Simulation summary

ferroelectric LiNbO3 in R3c / WC / atomic volume 11 Å³/atom; vs lab value: volume 10.62 Å³/atom (diffraction)
ordered Cd0.5Zn0.5O in P3m1, under biaxial strain of +4.5% in the (0001) plane, other dimensions fixed / PET-MAD-S 1.6 (machine-learned potential) / frequency of the lowest Γ-point optical mode (negative values denote imaginary frequencies) 78.33 cm^-1
Co1 Hg3 O4 in Cm / r²SCAN / net spin moment 0.0 Bohr magnetons per atom
Cd1 S1 Se1 Zn1 in Pmm2, at 1 GPa / PBEsol (remark: without LO-TO splitting) / ω_max(Γ) 277 cm^-1
Li2 Mg1 Sn1 in Fm-3m / PET-OMat-S (machine-learned potential) / frequency of the lowest Γ-point optical mode (negative values denote imaginary frequencies) 132.2 cm^-1
Co5 Pd1 in R32, under uniaxial strain of -3% in the [1-100] direction / PBEsol / a 4.283 Å / length of lattice vector c 12.22 Å / D_calc 10.07 g cm⁻³ / average nearest-neighbor distance ⟨dNN⟩ 2.427 Å / shortest Co–neighbor distance in the first coordination shell 2.405 Å / d_max from Co to its first coordination shell 2.555 Å
Bi2 Fe1 O6 Ru1 in R3, biaxially strained by -2% in the (0001) plane / PBE (remark: doubtful: the average over energy may be far from the value at the Fermi level itself, and can even change the other way) / near-Fermi-level density of states (DOS, window half-width ≈ 0.2 eV) 0.625 states/eV per atom
O6 Re1 W1 in Pmma, in the WMoO6 lattice / r²SCAN / near-Fermi-level density of states (DOS, window half-width ≈ 0.4 eV) 0.133 states/eV per atom
Mg1 O2 Pb1 in Amm2, under biaxial strain of -1.5% in the (010) plane, other dimensions fixed / PBEsol / calculated lowest direct bandgap 1.115 eV
Zr2CAl MAX phase in P63/mmc, on the lattice of Zr2CSn / SCAN / near-Fermi-level density of states (DOS, window half-width ≈ 0.2 eV) 0.305 states/eV per atom
hafnium diselenide, 2D slab, +0.8% equibiaxial in-plane strain / LDA (remark: without LO-TO splitting) / ω_max(Γ) 224 cm^-1
3R-molybdenum diselenide, biaxially strained by +0.75% in the (0001) plane / rev-vdW-DF2 / atomic volume 21 Å³/atom
Se2 Te2 V1 W1 in P3m1 / PBE / near-Fermi-level density of states (DOS, window half-width ≈ 0.4 eV) 0.319 states/eV per atom / spin polarization P close to the Fermi level -28.14 % / maximum site-projected spin moment 1.164 μB
Al1 Au1 F4 in Cmmm, in the AgAlF4 lattice / HSE06@PBE / calculated lowest direct bandgap 2.336 eV
C3 Ge1 Si4 in P3m1 / LDA (remark: doubtful: it includes the strain energy of another functional's geometry) / formation energy from the elements 0.1 eV/atom
Cl1 H1 O1 Zr1 in Pmm2, biaxially strained by -0.8% in the (001) plane / PBE / a 3.065 Å / b lattice parameter 3.299 Å / length of lattice vector c 5.601 Å / D_calc 4.213 g cm⁻³ / average nearest-neighbor distance ⟨dNN⟩ 1.696 Å / strain perpendicular to the (001) plane 0.435 %
SnSi6C5Ge2 in R3m / rev-vdW-DF2 / formation energy from the elements 0.2 eV/atom
Al1 As1 Ga1 Sb1 in R3m / PET-OMat-S+D3(BJ) (machine-learned potential) / atomic volume 26 Å³/atom
lutetium niobate in P-4m2 / optB86b-vdW / calculated energy band gap 1.4 eV
SnSi3C2Ge2 in Pmm2, +2.4% biaxial strain in the (100) plane / PBEsol / atomic volume 17 Å³/atom
ordered In0.5Ga0.5N in P3m1, under uniaxial strain of +2.4% in the [0001] direction / PBE+D3 (remark: doubtful: the gap is so narrow that the bands may be crossed or inverted) / calculated energy band gap 0.1 eV; vs lab value: In0.5Ga0.5N (alloy, wurtzite, P63mc): band gap 1.75 eV (film, 295 K, optical absorption)
Bi1 O6 Sn2 Ta1 in I4/m / LAK / mh* (harmonic average over directions) 0.476 m0
ordered Ge0.5Si0.5O2 in Cmmm, under uniaxial strain of +1% in the [100] direction / PBEsol / mh* (harmonic average over directions) 1.284 m0 / strain energy per atom 1.193 meV per atom / σ (uniaxial, tension positive) 4.699 GPa
ZrTaS2Te2, sheet / PBEsol+SOC / near-Fermi-level density of states (DOS, window half-width ≈ 0.2 eV) 0.572 states/eV per atom